Calculated properties

DFT-r2SCAN gives 3R-InCuO2 (at 1.5 GPa) an atomic volume of 13.6 Å³/atom. Experimentally, InCuO2 (R-3m) at ambient pressure has a volume of 13.60 Å³/atom (diffraction).

DFT-r2SCAN predicts that AuAg9InSn (#99) (-1% uniaxial strain along [001]) has an a-axis lattice constant of 4.232 Å, a lattice parameter c of 12.16 Å, a mass density of 10.68 g cm⁻³, a mean nearest-neighbour distance of 2.913 Å, a minimum distance from Sn to its nearest neighbors of 2.952 Å and a longest Sn–neighbour distance in the first coordination sphere of 2.993 Å.

r2SCAN+D4 gives La2O3 (#164) (-2.4% biaxial strain in the (10-10) plane) (remark: without LO-TO splitting) an ω_max(Γ) of 456 cm^-1. Measurements on unstrained La2O3 (P-3m1) find a highest zone-centre phonon of 408 cm⁻¹ (single crystal, Raman spectroscopy).

DFT-PBE gives wurtzite MgTe (remark: without LO-TO splitting) an ω_max(Γ) of 255 cm^-1.

PET-OMAD-S (machine-learned potential) predicts that Hf2GeSiO8 (I-4m2) (+4.5% shear strain between [110] and [001]) has an E_strain of 6.713 meV per atom and a tangential stress of 4.296 GPa.

DFT (LDA) gives Al3P2As (#156) an a-axis lattice constant of 3.888 Å, a lattice parameter c of 9.522 Å, a mass density of 2.902 g cm⁻³, a mean nearest-neighbour distance of 2.365 Å, a minimum distance from P to its nearest neighbors of 2.353 Å and a longest P–neighbour distance in the first coordination sphere of 2.370 Å.

DFT-PBEsol predicts that InFe3O6 (#146) (-2% biaxial strain in the (0001) plane) has an atomic volume of 10.3 Å³/atom.

PET-MAD-S 1.6 (machine-learned potential) gives TiTa (#65) (remark: doubtful: it relaxed to a cell whose proportions differ from the given one's by over 8%) an E − E(P3m1) of -71.28 meV per atom.

MACE-MPA-0 (machine-learned potential) predicts that Hf2Zr2SnO10 (#166) has an atomic volume of 11.2 Å³/atom.

DFT-PBE gives GeSi2O6 (#21) (+3% uniaxial strain along [010]) an E_strain of 3.476 meV per atom and a uniaxial stress (tension positive) of 2.721 GPa.

SCAN predicts that HfNb2N3 (#12) has a calculated VBM–CBM gap of 0.00 eV.

DFT-PBE predicts that Ge3SSe5 (#156) has a near-Fermi-level density of states (DOS, window half-width ≈ 0.2 eV) of 0.239 states/eV per atom.

DFT-PBE predicts that Li3TaO4 (#31) has an average electron effective mass of 0.69 m_0.

DFT-PBE predicts that In5AlPSb5 (#8) (+2% uniaxial strain along [100]) has an atomic volume of 34.1 Å³/atom.

DFT-r2SCAN predicts that KLaSn2O6 (#121) has an enthalpy of formation of -2.38 eV atom⁻¹.

DFT-PBEsol gives K2TiF6 (#164) (+4.5% shear strain between [11-20] and [1-100]) a wavenumber of the lowest-lying optical phonon at the Brillouin zone centre (negative if imaginary) of 34.02 cm^-1, a direction-averaged optical dielectric constant of 2.331 and a polarization-averaged long-wavelength refractive index of 1.527. In experiments on unstrained K2TiF6 (P-3m1), the refractive index is 1.475 (at 589 nm).